First-principles data

## Mg4AlSn (P4/mmm)
MS-B86bl results
density of states within about 0.2 eV of the Fermi energy: 0.342 states/eV per atom

## Ta6RhPt5 (001) surface (Immm), 17.8 Å thick film
HISS results
remark: doubtful: it includes the strain energy of another functional's geometry
surface energy per unit area: 3.05 J m⁻²

## ScSb3Se4Te2, 2D slab
HSE06 hybrid DFT results
remark: doubtful
ionization energy: 5.98 eV

## CrV2MoN4 (11-20) surface (P3m1), 5.5 Å thick film
PET-OMat-S (machine-learned potential) results
surface energy per unit area: 2.37 J m⁻²

## Sc4Pt2AgZn (11-20) surface (R-3m), 4.7 Å thick film
AM05 results
remark: doubtful: it includes the strain energy of another functional's geometry
surface energy per unit area: 1.38 J m⁻²

## ordered ZnS0.125Te0.875 (R3m), neutral tellurium-site vacancy (VTe) (site 6 of 7), 48-atom host supercell
HSE06 hybrid DFT results
remark: doubtful: the cells may differ in a second way, such as a distortion that only some of them made, so their differences needn't come from the stated change
calculated width of the largest electronic gap close to EF: 1.611 eV
calculated E_gap (HOMO-LUMO): 1.611 eV

## Zr6PdSe2, (10-10)-oriented film, thickness: approx. 13 Å, indexing: ordered cell, substitution: Sn for outermost Zr
HISS results
calculated bandgap energy: 0.00 eV

## Cr2Ti2WC5 (R-3m), tungsten-site bismuth (BiW), sublattice concentration 1/4
PBEsol+DMFT results
highest long-lived on-site d-electron moment in the paramagnetic (PM) phase: 0.954 Bohr magnetons
max. instantaneous d moment: 2.117 Bohr magnetons

## ordered Hf0.8Zr0.2Se2 (C2/m)
DFT-LDA results
calculated bandgap energy: 0.30 eV

## YPt2Ga (P63/mmc), (11-20) surface, 10.8 Å film
r²SCAN-L results
remark: doubtful: it includes the strain energy of another functional's geometry
surface energy per unit area: 1.28 J m⁻²

## TaNb2Ge6 (C222), tantalum-site zirconium (ZrTa), sublattice concentration 1/4
HSE06 hybrid DFT results
density of states within about 0.4 eV of the Fermi energy: 0.274 states/eV per atom

## ZrAuGa (11-20) surface (P63mc), 4.4 Å thick film
r2SCAN meta-GGA results
mean nearest-neighbour distance: 2.772 angstrom
slab thickness between the outermost nuclei: 2.693 angstrom
shortest nearest-neighbor distance: 2.739 angstrom

## CsCo2S2 (100) surface (I4/mmm), 3.7 Å thick film
PET-OMat-S (machine-learned potential) results
surface energy per unit area: 0.39 J m⁻²

## LuTeH (11-20) surface (P-6m2), 7.7 Å thick film
r²SCAN+D3(BJ)-ATM+SOC results
surface energy per unit area: 0.89 J m⁻²

## Y8PSe4S3 (R-3m), neutral native selenium interstitial (Se_i), 32-atom host supercell
DFT (PBEsol) results
density of states within about 0.4 eV of the Fermi energy: 0.355 states/eV per atom

## HfNbCN (P3m1)
r2SCAN meta-GGA results
cell volume per atom: 11.4 A^3/atom

## lanthanum platinum borocarbide (I4/mmm), carbon-site germanium (GeC), sublattice concentration 1/5
r2SCAN meta-GGA results
density of states within about 0.4 eV of the Fermi energy: 0.355 states/eV per atom

## wolframite-type scandium niobate, niobium-site tantalum (TaNb), sublattice concentration 1/4
HSE06 hybrid DFT results
calculated width of the largest electronic gap close to EF: 5.197 eV
calculated E_gap (HOMO-LUMO): 5.197 eV
expt.: undoped ScNbO4 (monoclinic wolframite-type, P2/c): band gap = 4.8 eV (powder, UV-vis diffuse reflectance)

## Fe2NiGa (I4/mmm), gallium-site mercury (HgGa), sublattice concentration 1/9
r2SCAN meta-GGA results
density of states within about 0.4 eV of the Fermi energy: 0.730 states/eV per atom
spin polarization near the Fermi level: -56.52 %
total magnetization of the cell: 48.85 Bohr magnetons
max. atomic spin moment ms: 2.696 Bohr magnetons

## Sr2Bi2O5 (P21/m), bismuth-site zirconium (ZrBi) (site 1 of 2), sublattice concentration 1/8
SOGGA results
remark: doubtful: it includes the strain energy of another functional's geometry
ΔE_sub: -4.24 eV

## fergusonite yttrium tantalate (C2/c), tantalum-site iron (FeTa), sublattice concentration 1/4
MS2 results
remark: doubtful: it includes the strain energy of another functional's geometry
ΔE_sub: 7.33 eV

## MgSbSe2I (C2/m)
GW (G0W0@PBEsol) results
calculated minimum direct band gap: 1.983 eV

## BeZn3Se4 (R3m), selenium-site antimony (SbSe) (site 4 of 4), sublattice concentration 1/16
HSEsol results
calculated E_gap (HOMO-LUMO): 0.000 eV

## Hg8SeS3Te4 (C2)
optPBE-vdW results
E_f: -0.09 eV/atom

## LaCoC2 (Amm2)
SevenNet-l3i5 (machine-learned potential) results
cell volume per atom: 13.7 A^3/atom

## MnFePtNi9 (Amm2)
SevenNet-l3i5 (machine-learned potential) results
E_f: -0.08 eV/atom

## W3VS7Se (Pm), neutral sulfur-site vacancy (v_S) (site 4 of 7), 24-atom host supercell
r²SCAN+D3(BJ) results
mean radial displacement of the defect's first coordination shell (positive outward): -0.039 angstrom
largest host-atom relaxation distance: 0.072 angstrom

## MgCd3HgSeTe4 (P1)
PBEsol+D3 results
cell volume per atom: 32.0 A^3/atom

## Ir2Rh (P4/mmm), (110) surface, 7.6 Å film
HSE06 hybrid DFT results
work function: 5.58 eV

## Nb2NiGe2 (C2/m), (100) surface, 8.6 Å film
PET-OMat-S (machine-learned potential) results
surface energy per unit area: 1.66 J m⁻²

## Cs2TeCl4Br2 (100) surface (I4/mmm), 3.8 Å thick film
PBEsol+D3(BJ) results
CBM depth below vacuum: 3.34 eV

## ordered YPt2In0.5Ga0.5 (10-10) surface (P-3m1), 7.7 Å thick film
DFT-LDA results
remark: doubtful: it includes the strain energy of another functional's geometry
surface energy per unit area: 1.91 J m⁻²